[DFT-PBE] LiMg6CrO8 (space group P4/mmm): largest atomic spin magnetic moment = 2.758 Bohr magnetons
[DFT-r2SCAN] NaNiVO4 (space group Cmcm): largest atomic spin magnetic moment = 1.680 Bohr magnetons
[DFT-PBE] Zr5CoAl3 (space group P63/mcm): largest atomic spin magnetic moment = 0.000 Bohr magnetons
[DFT-r2SCAN] Cs2NiP2O7 (space group Cc): largest atomic spin magnetic moment = 1.690 Bohr magnetons
[PBE+U] cubic perovskite SrFeO3 (space group Pm-3m): largest atomic spin magnetic moment = 3.651 Bohr magnetons [experimental value: ordered moment 2.96 μB (cubic perovskite, single crystal, for Fe, 2 K, single-crystal neutron diffraction)]
[DFT (LDA)] TiFeI6 (space group R3): largest atomic spin magnetic moment = 3.356 Bohr magnetons
[DFT-r2SCAN] MgNiFe4O8 (space group R3m), -2.4% biaxial strain in the (0001) plane, other dimensions held (remark: not the ground state): largest atomic spin magnetic moment = 4.146 Bohr magnetons, mean in-plane stress σ_∥ (positive = tensile) = -11.64 GPa
[DFT-PBEsol] SbFeO3 (space group R3c), +1% biaxial strain in the (0001) plane: largest atomic spin magnetic moment = 3.461 Bohr magnetons, elastic strain energy = 1.763 meV/atom, mean in-plane stress σ_∥ (positive = tensile) = 2.360 GPa
[PBE+U] Eu2Y6Ir5C12 (space group C2/m): largest atomic spin magnetic moment = 6.710 Bohr magnetons
[DFT-PBEsol] MnBi2S4, sheet: largest atomic spin magnetic moment = 4.255 Bohr magnetons
[PBE+U] RbNa7Fe2O6 (space group C2/m): largest atomic spin magnetic moment = 3.680 Bohr magnetons
[DFT-PBE] V4Co11Si5 (space group R-3m): largest atomic spin magnetic moment = 1.390 Bohr magnetons